Computed values

Q: What does HSE give for Cu4Au3Rh [I4/mmm] (remark: without LO-TO splitting)?
A: The highest Γ-point phonon frequency is 211 cm^-1.

Task: estimate the MACE-MPA-0 (machine-learned potential) result for Al2Ti6O [P-3m1] (at a pressure of 9 GPa).
Answer: volume 14.3 Å³/atom

Q: What does r²SCAN give for Mn2CoFe3 [C2/m] (biaxial ε_∥ = +1.6%, (001) plane)?
A: The net spin moment is 2.58 Bohr magnetons per atom.

Task: estimate the GGA-PBEsol result for CoNaRb2H6 [P-3m1].
Answer: stiffness matrix element C33 48.50 GPa, stiffness matrix element C44 4.72 GPa, Poisson's ratio from the Hill-averaged bulk and shear moduli 0.225, isotropic aggregate V_P 3.160 km/s, speed of sound (shear waves, polycrystal) 1.882 km/s and Debye temperature from elastic constants 244.4 K

Task: estimate the BEEF-vdW result for Al7PAs4Sb2 [R3m].
Answer: speed of sound (shear waves, polycrystal) 3.192 km/s and Debye temperature from elastic constants 360.3 K

Q: What does PET-OMat-S (machine-learned potential) give for PdCaP [P6_3/mmc] (+2% biaxial strain parallel to (10-10), zero out-of-plane strain)?
A: The ΔE vs. the undeformed cell is 7.486 meV/atom and the average in-plane stress (tensile positive) is 2.825 GPa.

Task: estimate the GGA-PBEsol result for Pb3Mg3S2Se4 [Cm].
Answer: electron effective mass m* 0.56 mₑ

Q: What does PBEsol+D3(BJ) give for aluminum (Al)?
A: The volume is 15.6 Å³/atom.
In experiments on Al (Fm-3m), the volume is 16.60 Å³/atom (diffraction).

Task: estimate the SevenNet-l3i5 (machine-learned potential) result for RhCo7 [P-6m2].
Answer: volume 11.3 Å³/atom

Q: What does GGA-PBEsol give for Ge3Si3N8 [R3]?
A: The volume is 10.4 Å³/atom.

Q: What does WC give for In4AuPdSr2 [Amm2]?
A: The volume is 24.6 Å³/atom.

Task: estimate the HSE result for Sc2Co3Si [P63/mmc].
Answer: density of states within about 0.4 eV of the Fermi energy 0.402 states/eV per atom

Task: estimate the GGA-PBEsol result for Ti5C2N3 [Immm].
Answer: density of states within about 0.2 eV of the Fermi energy 0.348 states/eV per atom, Hill-averaged shear modulus G_H 209.6 GPa, Young's modulus E in the Hill approximation 505.9 GPa, Poisson's ratio from the Hill-averaged bulk and shear moduli 0.207, isotropic aggregate V_P 10.32 km/s and speed of sound (shear waves, polycrystal) 6.275 km/s
In the lab, Ti5C2N3 (alloy, Fm-3m) shows a Poisson's ratio of 0.212 (298 K, sound velocity). In the lab, TiC0.40N0.60 (rocksalt (B1), Fm-3m) shows a shear modulus of 200 GPa (ceramic, 300 K, surface Brillouin scattering) and a Young's modulus of 473 GPa (ceramic, 296 K, surface Brillouin scattering).

Task: estimate the GGA-PBEsol result for PbPtTi [F-43m] (in the unit cell of HfPtPb) (remark: doubtful: two programs disagree under PBEsol).
Answer: calculated direct band gap 1.238 eV

Q: What does optB86b-vdW give for Ga4Fe5Mn [P4/mmm]?
A: The net spin moment is 0.41 Bohr magnetons per atom.

Q: What does GLLB-SC give for SnY2Te4 [Cm]?
A: The direction-averaged hole mass m_h (harmonic mean) is 0.768 mₑ.

Q: What does PET-OMat-S (machine-learned potential) give for Pd2ScSb [P6_3/mmc]?
A: The bulk modulus is 113 GPa.

Q: What does PET-MAD-S 1.6 (machine-learned potential) give for hafnium silicon telluride (HfSiTe) [P4/nmm]?
A: The bulk modulus is 40 GPa.

Task: estimate the PBEsol+DMFT result for CsRbCdFeH6 [P3m1].
Answer: calculated band gap 1.33 eV

Task: estimate the r²SCAN result for CuPdPtCo [F-43m] (remark: doubtful).
Answer: density of states within about 0.2 eV of the Fermi energy 0.680 states/eV per atom, mean magnitude of the group velocity on the Fermi surface 3.270 10⁵ m/s and spin polarization near E_F -74.32 %

Q: What does GGA-PBEsol give for NbSb6O12 [R-3]?
A: The calculated band gap is 0.00 eV.

Q: What does r²SCAN give for Cu3Au3P2S8 [P1]?
A: The ΔH_f is -0.22 eV per atom.

Q: What does GGA-PBEsol give for Al5NbTi6 [P2/m] (applied [100]–[010] shear of +3%)?
A: The density of states within about 0.4 eV of the Fermi energy is 0.839 states/eV per atom, the ΔE vs. the undeformed cell is 4.006 meV/atom and the tangential stress is 2.692 GPa.

Q: What does rev-vdW-DF2 give for In3GaTeSe2S [P2/m] (+1.5% shear strain between [100] and [010])?
A: The ΔE vs. the undeformed cell is 0.441 meV/atom and the tangential stress is 0.322 GPa.